Computed values

PBEsol+DMFT gives Ti₄NiGaN₂ (P6̄m2, no. 187) a largest local d moment surviving at long times in the paramagnet of 0.119 μB, a largest instantaneous d-shell magnetic moment of 1.549 μB and a quasiparticle mass enhancement of 1.221.
r2SCAN meta-GGA predicts that Ba₃Pd₂Zn₂ (Immm, no. 71) has a calculated band gap E_g of 0.00 eV.
HSE06 hybrid DFT predicts that Cr₂P₂O₇ (P2₁/c, no. 14) has a calculated band gap E_g of 3.90 eV.
rVV10 gives Ca2CoO3Br (P4/nmm) an E_form of -2.28 eV per atom.
HSE06+D3(BJ) gives Hf₃VS₈ (R3̄m, no. 166) a calculated band gap E_g of 0.00 eV.
r2SCAN meta-GGA gives W (Fd3̄m, no. 227) ((001) biaxial strain, ε = +0.75%) a calculated band gap E_g of 0.00 eV. Experiment gives unstrained W (Im-3m) a band gap of 0 eV (a metal, no gap).
GGA-PBEsol gives LaTa3O9 (Pnma) (remark: without LO-TO splitting) a highest phonon wavenumber at q = 0 (without LO–TO splitting) of 890 cm-1.
PET-OMat-S (machine-learned potential) predicts that HfZr₆In (Amm2, no. 38) (uniaxially strained by -0.8% along [001]) has a cell volume per atom of 22.8 Å^3/atom.
GGA-PBEsol gives orthorhombic ZnSiN2 (Pna21) a cell volume per atom of 10.3 Å^3/atom.
GGA-PBEsol predicts that an atomically thin sheet of SnZnSe₂ (remark: doubtful) has an electron affinity of 4.03 eV.
r2SCAN+D3(BJ) predicts that VWS₃Se (P3m1, no. 156) has a cell volume per atom of 18.3 Å^3/atom.
DD-r2SCANH gives Tl₂GeBr₃Cl₂I (Cm, no. 8) a calculated direct band gap of 1.980 eV.